Calculated properties

DFT (r2SCAN) gives tetragonal H$_{5}$InNa$_{2}$ (P4/mmm) a formation energy of 0.04 eV/atom. hybrid DFT (HSE06) gives tetragonal ordered Sr$_{0.5}$Ca$_{0.5}$Co$_{2}$C$_{2}$ (I422) (cell parameters taken from SrCaCo$_{4}$N$_{4}$) a theoretical band gap of 0.00 eV. DFT-PBEsol predicts that Cu2Sn2PBi3 (C2) has a volume of 28.1 Å³/atom. DFT (r2SCAN) predicts that chalcopyrite As$_{2}$SnZn (-1.5% biaxial strain parallel to (001)) has a volume of 24.9 Å³/atom. In the lab, unstrained As2SnZn (I-42d) shows a volume of 25.04 Å³/atom (diffraction). optB88-vdW gives orthorhombic Ag$_{3}$NbSe$_{2}$Te$_{2}$ (Fmm2) (remark: doubtful: it includes the strain energy of another functional's geometry) a formation energy of -0.18 eV/atom. PBE0-1/3 gives monoclinic BaLaNiO$_{6}$Sb (Cm) (P = 2 GPa) a largest spin moment on one atom of 1.775 μB. GFN1-xTB (tight binding) gives hexagonal CTi (P6$_{3}$/mmc) a shear modulus (Hill average) of 122.0 GPa, a Young's modulus (Hill average) of 308.4 GPa, an energy relative to the rocksalt structure of 172.2 meV/atom, a Poisson's ratio (Hill average) of 0.264, a longitudinal speed of sound in a polycrystal of 8.931 km/s and a transverse speed of sound in a polycrystal of 5.061 km/s. In experiments on CTi (Fm-3m), the Young's modulus is 448 GPa (298 K), the longitudinal speed of sound is 10.03 km/s (298 K) and the transverse speed of sound is 6.1 km/s (ceramic, 96% dense, pulse-echo ultrasonic). In experiments on CTi (face centered cubic, Fm-3m), the shear modulus is 186 GPa. In experiments on CTi (rock salt, Fm-3m), the Poisson's ratio is 0.182. r2SCAN0 gives tetragonal CaO$_{3}$Ti (I4/mcm) (+1.5% [100]/[001] shear strain) a theoretical smallest direct gap of 4.921 eV. Experimentally, unstrained CaO3Ti (orthorhombic perovskite, Pnma) has a smallest direct gap of 3.5 eV (Gamma-Gamma, approximate). HISS predicts that monoclinic ordered TaMo$_{0.5}$W$_{0.5}$SiC$_{3}$ (Cm) (-1.2% biaxial strain parallel to (001)) has a density of states within about 0.4 eV of the Fermi level of 0.234 states/eV per atom, an energy relative to the unstrained cell of 4.527 meV/atom and a mean in-plane stress, positive in tension of -5.113 GPa. rVV10 gives monoclinic C$_{4}$H$_{3}$N$_{3}$ (Pc) (remark: doubtful) an electron effective mass of 3.19 m_e. DFT (r2SCAN) predicts that δ-O$_{5}$PV (uniaxial [001] strain of +1%) has a static dielectric constant of 11.0. DFT (LDA) predicts that rhombohedral BrCl$_{2}$Rb (R$\bar{3}$m) has a lowest optical phonon at the zone centre (negative if imaginary) of 69.82 cm⁻¹. DFT (r2SCAN) predicts that Sc2Al (P63/mmc) (+0.5% biaxial strain in the (10-10) plane) has a volume of 21.4 Å³/atom. r2SCAN+D3(BJ) predicts that monoclinic AgAuS$_{2}$ (C2/m) ((010) biaxial strain, ε$_{∥}$ = +2.25%, ε$_{⊥}$ = 0) has a reflectance at 589 nm of 41.62 %, a refractive index at 589 nm of 2.971, an extinction coefficient at 589 nm of 2.142, a refractive index at 193 nm of 1.854 and an extinction coefficient at 193 nm of 2.036. hybrid DFT (HSE06) gives monoclinic CdNaS$_{2}$Tl (P2/c) a theoretical smallest direct gap of 2.299 eV. hybrid DFT (HSE06) gives niobium tungsten rhenium selenide (Nb2WReSe8) (Pmm2, orthorhombic) a magnetic moment of 0.16 μB/atom.